Computed values

r²SCAN run on hexagonal Zr3ZnAl3Ge2 (space group P-62m) finished: CIELAB lightness L* = 77, redness (a*) = 1, CIELAB b* = -3, CIELAB chroma = 3
r²SCAN run on orthorhombic Ti4V3Fe5 (space group Amm2) finished: volume per atom = 13.5 Å^3/atom
r²SCAN run on ErCu2PuO2S2 (space group P4mm) finished: net magnetic moment excluding 4f moments = 5 μB per formula unit, magnetization μ₀M without 4f moments = 0.48 T
r²SCAN run on orthorhombic Zn4As2Se (space group Cmcm) finished: NN Zn–As separation = 2.36 angstrom, NN Zn–Se separation = 2.42 angstrom
r²SCAN run on AlB2-type ThSi2 finished: CIELAB lightness L* = 84, redness (a*) = 1, CIELAB b* = 2, CIELAB chroma = 2
r²SCAN run on hemimorphite (Zn4Si2O7(OH)2·H2O) finished: average Bader charge of Zn = 1.37 e, average Bader charge of H = 0.60 e, average Bader charge of Si = 3.33 e, average Bader charge of O = -1.45 e
r2SCAN+U run on tetragonal BaNdCo2O5 (space group P4/mmm) finished: orbital-resolved DOS at EF for Ba 5d (eV⁻¹ per Ba atom) = 0.004, orbital-resolved DOS at EF for Nd 5d (eV⁻¹ per Nd atom) = 0.010, orbital-resolved DOS at EF for Co 3d (eV⁻¹ per Co atom) = 0.21, orbital-resolved DOS at EF for O 2p (eV⁻¹ per O atom) = 0.10
r²SCAN run on orthorhombic Sc2CoCuGa4 (space group Amm2) finished: product of resistivity and electron mean free path along the least favourable axis = 31.0 ×10⁻¹⁶ Ω m²
r²SCAN run on monoclinic Ca3Cu2Au4 (space group C2/m) finished: volume per atom = 21.2 Å^3/atom
r²SCAN run on monoclinic La2Mg6Ag (space group C2/m) finished: CIELAB lightness L* = 83, redness (a*) = -2, CIELAB b* = 9, CIELAB chroma = 9
r²SCAN run on hexagonal Y3IrAl3SnGe (space group P-6) finished: product of resistivity and electron mean free path along the least favourable axis = 39.2 ×10⁻¹⁶ Ω m²
r2SCAN+rVV10 shifted to the HSE06 gap run on monoclinic Ba2P7I (space group P2_1/m) finished: long-wavelength limit of the optical refractive index n∞ = 2.67, ε_inf = 7.13, refractive index at 589 nm = 2.92, long-wavelength refractive-index anisotropy = 0.030, Δn(589 nm) = 0.040, direct absorption onset at α = 1 μm⁻¹ = 2.69 eV
r²SCAN run on tetragonal Ir2HfIn (space group I4/mmm) finished: volume-normalized absorption cross section of a small nanosphere in water (400–700 nm) = 13 μm²/μm³, volume-normalized absorption cross section of a small nanosphere in water (700–1350 nm) = 2.4 μm²/μm³
r²SCAN run on monoclinic La4Pd2Ga5 (space group P2/m) finished: orbital-resolved DOS at EF for La 5d (eV⁻¹ per La atom) = 0.81, orbital-resolved DOS at EF for La 4f (eV⁻¹ per La atom) = 0.11, orbital-resolved DOS at EF for Pd 4d (eV⁻¹ per Pd atom) = 0.13, orbital-resolved DOS at EF for Ga 4s (eV⁻¹ per Ga atom) = 0.035, orbital-resolved DOS at EF for Ga 4p (eV⁻¹ per Ga atom) = 0.52
r2SCAN+rVV10 shifted to the HSE06 gap run on BiSbTe2S (space group R3m) finished: calculated absorption onset relative to the band gap = 0.39 eV, direct absorption onset at α = 10 μm⁻¹ = 1.45 eV, direct contribution to the absorption coefficient at 589 nm = 53 per μm, photovoltaic efficiency limit of a 0.5 μm film from direct optical transitions = 16.6 %
r2SCAN+rVV10 shifted to the HSE06 gap run on C11H19NO6 (space group P-1) finished: direct absorption onset at α = 1 μm⁻¹ = 6.48 eV, calculated absorption onset relative to the band gap = 0.02 eV, direct absorption onset at α = 10 μm⁻¹ = 7.90 eV, direct contribution to the absorption coefficient at 589 nm = 0.00 per μm, photovoltaic efficiency limit of a 0.5 μm film from direct optical transitions = 0.0 %
r²SCAN run on monoclinic K2Ag2US4 (space group C2/m) finished: mh* along b = 0.91 m₀, hole effective mass mh* at 22° from the (001) normal = 9.6 m₀, mh* along [10−1] = 32 m₀
r²SCAN run on MgZr2Ta (space group Cmmm) (remark: elastically unstable) finished: single-crystal elastic constant C44 = -16.8 GPa, single-crystal elastic constant C55 = 56.1 GPa, single-crystal elastic constant C66 = 56.1 GPa
r²SCAN run on orthorhombic Sr5Al2Si2N8 (space group Pbcn) finished: hull distance = 0.0 meV per atom, cohesive energy per atom = 5.06 eV per atom, crystal density = 4.49 g cm⁻³
r2SCAN+rVV10 run on Ba2Pd2Bi (space group C2/c) finished: product of resistivity and electron mean free path along the least favourable axis = 65.7 ×10⁻¹⁶ Ω m²
r2SCAN+rVV10 run on triclinic Mn9Te8 (space group P1) finished: electron density-of-states effective mass = 3.1 m₀, effective DOS Nc (T = 300 K) = 1.4e+20 cm⁻³, gap to the next-higher conduction band in the same spin channel = 0.01 eV, hole eff. mass = 0.47 m₀, hole density-of-states effective mass = 0.94 m₀, effective density of states in the valence band at 300 K = 2.3e+19 cm⁻³
r²SCAN run on hexagonal Tm2Zn17 (space group P6_3/mmc) finished: volume per atom = 15.2 Å^3/atom [observed: Tm2Zn17 (R-3m): volume = 15.91 Å³/atom (diffraction)]
r²SCAN run on tetragonal Ca2Ag3Zn4Al (space group P-4m2) finished: CIELAB lightness L* = 91, redness (a*) = 1, CIELAB b* = 7, CIELAB chroma = 7
r²SCAN run on cubic ZrRuIrGa (space group F-43m) finished: calculated energy band gap = 0.00 eV
r²SCAN run on tetragonal La2MnPd4Ge3 (space group P-4m2) (remark: metallic, and in good metals electrons carry most of the heat) finished: Pugh ratio (K/G) = 3.56, longitudinal sound velocity = 4.30 km/s, shear-wave speed cs = 1.94 km/s, average elastic wave velocity vm = 2.19 km/s, Debye temperature = 242 K, theoretical minimum κL = 0.63 W/m-K
r2SCAN+U run on monoclinic CrMoO4 (space group C2/c) finished: NN Mo–O separation = 1.77 angstrom, NN Cr–O separation = 2.00 angstrom
r²SCAN run on monoclinic Y3NiCu3 (space group C2/m) finished: formation enthalpy = -0.26 eV per atom
r2SCAN+rVV10 shifted to the HSE06 gap run on monoclinic Li2CeNdSe4 (space group P2/m) finished: refractive index at 589 nm normal to the bc plane = 2.38, refractive index along the b axis at 589 nm = 2.49, refractive index nc at 589 nm = 2.49
r²SCAN run on orthorhombic GaCr2V2S8 (space group Imm2) finished: formation enthalpy = -1.05 eV per atom
r²SCAN run on orthorhombic Sc3Hf (space group Pmm2) finished: orbital-resolved DOS at EF for Sc 3d (eV⁻¹ per Sc atom) = 0.91, orbital-resolved DOS at EF for Hf 5d (eV⁻¹ per Hf atom) = 1.28
r²SCAN run on tetragonal Mg6CuZn (space group I4/mmm) finished: interband ε2 at 0.5 eV = 53, interband ε2 at 0.75 eV = 45, interband ε2 at 1 eV = 70, interband ε2 at 1.25 eV = 31, interband ε2 at 1.5 eV = 36, interband ε2 at 2 eV = 14
r²SCAN run on ZrNbMo (space group I4mm) finished: average Bader charge of Zr = 0.96 e, average Bader charge of Nb = 0.01 e, average Bader charge of Mo = -0.97 e